DFT results

- CsCl-type TlI in Pm-3m, (110) surface, 5.9 Å film: DFT-PBEsol electron affinity 3.7 eV [lab value: TlI (Cmcm): electron affinity 3 eV]
- monoclinic AgAlCl4 in C2/m, no. 12, atomically thin sheet, 2L: PBE+D3(BJ) electron affinity 3.4 eV
- β-Ge3N4 in P63/m, (0001) surface, 4.6 Å film: PBE0@PBE electron affinity 4.9 eV
- SeZn(110), 12.2 Å thick layer: DFT-PBE electron affinity 4.1 eV [lab value: electron affinity 4.12 eV ((110) face, photoemission ionisation energy minus band gap)]